Simulation summary

With PET-OMAD-S (machine-learned potential), we obtain for MgCd2Se3 (P21) (+0.5% uniaxial strain along [010]) a volume per atom of 27.5 Å^3/atom. Calculations on RuNiSi4 (R-3m) (at 12 GPa) with PBE yield an electronic density of states near the Fermi level (within about 0.2 eV) of 0.336 states/eV per atom. With PBEsol, we obtain for Zn<sub>3</sub>SeTe<sub>2</sub> (C222<sub>1</sub>, no. 20) a m<sub>e</sub>* of 0.09 m0. Calculations on ordered W<sub>0.25</sub>Mo<sub>0.75</sub>S<sub>2</sub> (Pmm2, no. 25) (under biaxial strain of +0.75% in the (010) plane) with GFN1-xTB (tight binding) (remark: doubtful: it relaxed to a cell whose proportions differ from the given one's by over 8%) yield a m<sub>e</sub>* of 0.81 m0. With MACE-MPA-0 (machine-learned potential), we obtain for AlCrTi<sub>4</sub>N<sub>2</sub> (P-6m2, no. 187) an isotropic shear modulus μ (Hill approximation) of 92.30 GPa, a VRH Young's modulus of 230.7 GPa, an elastic tensor component C<sub>11</sub> of 287.8 GPa, an elastic tensor component C<sub>12</sub> of 112.3 GPa, an elastic tensor component C<sub>13</sub> of 77.22 GPa and an elastic tensor component C<sub>33</sub> of 276.9 GPa. With r2SCAN, we obtain for GeO2 (Pa-3) an isotropic shear modulus μ (Hill approximation) of 171.0 GPa, a VRH Young's modulus of 426.4 GPa, an elastic tensor component C<sub>11</sub> of 504.4 GPa, an elastic tensor component C<sub>12</sub> of 169.5 GPa and an elastic tensor component C<sub>44</sub> of 173.4 GPa. In experiments on GeO2 (amorphous, vitreous), the shear modulus is 18.1 GPa (298 K) and the Young's modulus is 45 GPa (77 K). Calculations on rock-salt caesium chloride (Fm-3m, no. 225) with LDA yield a m<sub>e</sub>* of 0.38 m0. With PBEsol, we obtain for Pt2Ni2GeSi3 (Pm) (-1.6% biaxial strain in the (001) plane) a theoretical electronic band gap of 0.00 eV. Calculations on AlGaNSb (Cm, no. 8) with PET-MAD-S 1.6 (machine-learned potential) yield a lowest zone-centre optic mode frequency (negative when imaginary) of 45.26 cm^-1. Calculations on LaLi<sub>3</sub> (Pm-3m, no. 221) with PBEsol yield a formation energy from the elements of 0.31 eV/atom. Calculations on AuCu<sub>2</sub>Ag (P3m1, no. 156) with revPBE yield an electronic density of states near the Fermi level (within about 0.2 eV) of 0.301 states/eV per atom and a mean carrier speed at the Fermi energy of 11.12 10⁵ m/s. Calculations on wolfram (W) with PBE yield a volume per atom of 16.2 Å^3/atom. As measured, it has a volume of 15.85 Å³/atom (diffraction). With PBEsol, we obtain for NiW (P4/mmm, no. 123) (under biaxial strain of -0.8% in the (001) plane) (remark: without LO-TO splitting) a highest phonon wavenumber at q = 0 (without LO–TO splitting) of 233 cm^-1. With SevenNet-0 (machine-learned potential), we obtain for NaInO2 (R-3m) (+0.8% biaxial strain in the (0001) plane) a strain energy E<sub>s</sub> of 1.285 meV per atom and an average in-plane normal stress (+ tensile, − compressive) of 1.970 GPa. Calculations on RhFeRbF<sub>6</sub> (Imma, no. 74) with PBE+U yield an a-axis length of 7.384 Å, a cell length b of 7.443 Å and a unit cell dimension c of 10.72 Å. Calculations on ordered Sc<sub>0.6</sub>Ga<sub>0.4</sub>N (I4/mmm, no. 139) (under biaxial strain of +3% in the (100) plane) with PET-MAD-S 1.6 (machine-learned potential) yield a volume per atom of 11.1 Å^3/atom. Calculations on W<sub>3</sub>GeSi<sub>5</sub> (Cm, no. 8) (under biaxial strain of -2% in the (010) plane) with PBEsol yield an a-axis length of 11.81 Å, a cell length b of 4.590 Å, a unit cell dimension c of 4.459 Å, a ρ<sub>calc</sub> of 10.70 g/cc, an average nearest-neighbour interatomic distance of 2.551 Å and a minimum first-shell coordination distance d<sub>min</sub> of Ge of 2.580 Å. Calculations on AlGa<sub>5</sub>P<sub>6</sub> (Cm, no. 8) with PBEsol yield a theoretical electronic band gap of 1.52 eV. With PET-OMAD-S+D3(BJ) (machine-learned potential), we obtain for ZrTiN2O (Cc) (-1% biaxial strain in the (001) plane) a strain energy E<sub>s</sub> of 3.202 meV per atom and an average in-plane normal stress (+ tensile, − compressive) of -4.600 GPa. Calculations on CrFeLuO<sub>4</sub> (R3m, no. 160) with PBE yield a formation energy from the elements of -2.20 eV/atom. With r2SCAN, we obtain for ZrS2 (Pca21) an energy per atom referenced to the P42/nmc structure of -133.9 meV per atom. Calculations on Heusler Ru<sub>2</sub>MnSi (Fm-3m, no. 225) with RPBE yield a magnetization M of 0.75 μB per atom. With PBE+U, we obtain for Pb2ZrTiO6 (P4/mmm) (remark: doubtful) a m<sub>e</sub>* of 0.91 m0. With PBE, we obtain for CdMgTe2 (P3m1) a ρ<sub>calc</sub> of 4.601 g/cc, an average nearest-neighbour interatomic distance of 2.834 Å, an a-axis length of 4.643 Å, a unit cell dimension c of 7.577 Å and an average distance from the Mg site to its 4 nearest neighbors of 2.825 Å.